Simulation summary

With optPBE-vdW, we obtain for Ba3SrTa2O9 [P63/m] (at 6 GPa) a volume of 15.9 Å³/atom. As measured, Ba3SrTa2O9 (P63/m) at ambient pressure has a volume of 16.35 Å³/atom (diffraction).